DFT results

At the PBEsol+D3(BJ) level, α-quartz GeO2 in P3221 shows an atomic volume of 13 A^3/atom. Measurements on GeO2 (P3221) find a volume of 13.53 Å³/atom (diffraction).